How well do first-principles methods describe NaFe3(SO4)2(OH)6 (R-3m)?

Density. Experiment gives 3.18 g/cm³ (natrojarosite) and 3.11 g/cm³ (natrojarosite). Calculations give 3.16 g/cm³ with r2SCAN and 3.22 g/cm³ with r2SCAN+rVV10.

Volume. Measurements give 9.86 Å³/atom (diffraction) and 9.81 Å³/atom (220 K, diffraction). Calculations give 9.81 Å³/atom with r2SCAN and 9.61 Å³/atom with r2SCAN+rVV10.